titanium technetium oxide TiTcO4 (I41md) by r²SCAN+U → theoretical least direct gap 0.57 eV
Ba2P2S6 (P21/c) by r2SCAN meta-GGA → theoretical least direct gap 3.55 eV; vs experimental value: band gap 4.3 eV (powder, 295 K, UV-vis diffuse reflectance)
germanium(IV) iodide (I-43m) by HSE06 hybrid DFT → theoretical least direct gap 1.96 eV
cesium silver mercury telluride CsAgHgTe2 (I-4m2) by HSE06 hybrid DFT → theoretical least direct gap 1.02 eV
calcium lead selenide Ca3PbSe4 (Pm-3m) by HSE06 hybrid DFT → theoretical least direct gap 1.43 eV
lithium thiogermanate (P42/nmc) by HSE06 hybrid DFT → theoretical least direct gap 4.33 eV; vs experimental value: Li4GeS4 (orthorhombic, Pnma): band gap 4.13 eV
Mg5Al2O8 (R3m) by r²SCANh → theoretical least direct gap 6.07 eV, density 3.63 g/cm³, energy above competing phases 41 meV/atom
B5C2N5 (Amm2) by r²SCANh → theoretical least direct gap 2.46 eV, density 2.19 g/cm³
KIBr2 (Pnma) by HSE06 hybrid DFT → theoretical least direct gap 2.95 eV
ThPO3F3 (Cc) by HSE06 hybrid DFT → theoretical least direct gap 7.47 eV
Sr2H3Cl (P-3m1) by HSE06 hybrid DFT → theoretical least direct gap 3.03 eV
dipotassium sodium hexafluoroaluminate (Fm-3m) by HSE06 hybrid DFT → theoretical least direct gap 9.65 eV
rubidium dysprosium zinc telluride RbDyZnTe3 (Cmcm) by HSE06 hybrid DFT (remark: 4f levels left out) → theoretical least direct gap 2.10 eV
KBBr4 (Pmn21) by DFT (PBE) → theoretical least direct gap 4.61 eV
Rb-Au-Bi compound Rb3Au3Bi2 (R-3m) by HSE06 hybrid DFT → theoretical least direct gap 1.63 eV
magnesium beryllium selenide MgBe3Se4 (I-42m) by r²SCANh → theoretical least direct gap 3.68 eV, density 3.96 g/cm³, energy above competing phases 55 meV/atom
rhodium niobium oxide RhNbO4 (P-1) by HSE06 hybrid DFT → theoretical least direct gap 1.75 eV
manganese iron sulfide Mn5Fe2S8 (C2) by r²SCAN+rVV10 → theoretical least direct gap 0.78 eV
strontium cadmium chloride Sr3CdCl8 (R-3m) by HSE06 hybrid DFT → theoretical least direct gap 4.93 eV
CsBi2ClF6 (P-3m1) by HSE06 hybrid DFT → theoretical least direct gap 5.87 eV
ordered Mg0.5Cd0.5Se (P3m1) by HSEsol → theoretical least direct gap 2.27 eV, density 4.54 g/cm³, energy above competing phases 15 meV/atom
CsCl-type cesium hydride by HSE06 hybrid DFT → theoretical least direct gap 3.66 eV, density 3.95 g/cm³; vs experimental value: CsH (Fm-3m): band gap 4.4 eV (at zero pressure); CsH (cubic, Fm-3m): density 3.42 g/cm³ (298 K)
cesium zirconium iodide (Fm-3m) by r2SCAN meta-GGA → theoretical least direct gap 2.12 eV
bismuth oxysulfide (Pnnm) by HSE06 hybrid DFT → theoretical least direct gap 1.99 eV
potassium palladium selenide K2PdSe2 (Immm) by HSE06 hybrid DFT → theoretical least direct gap 2.37 eV
NeLaOBr (P4/nmm) by HSE06 hybrid DFT → theoretical least direct gap 5.65 eV
manganese molybdenum chloride Mn2MoCl7 (C2) by r²SCAN+rVV10 → theoretical least direct gap 2.11 eV
strontium copper fluoride Sr5Cu2F12 (P4/mmm) by HSE06 hybrid DFT → theoretical least direct gap 3.58 eV
Rb3VO8 (I-42m) by r²SCAN+U → theoretical least direct gap 1.79 eV
cadmium manganese iodide Cd2MnI6 (P-31m) by r²SCAN+rVV10 → theoretical least direct gap 2.44 eV
SnZrSe2S (Pnma) by HSE06+D3 → theoretical least direct gap 1.19 eV, density 5.39 g/cm³, energy above competing phases 43 meV/atom
K3TcO2(CN)4 (P-1) by HSE06 hybrid DFT → theoretical least direct gap 3.90 eV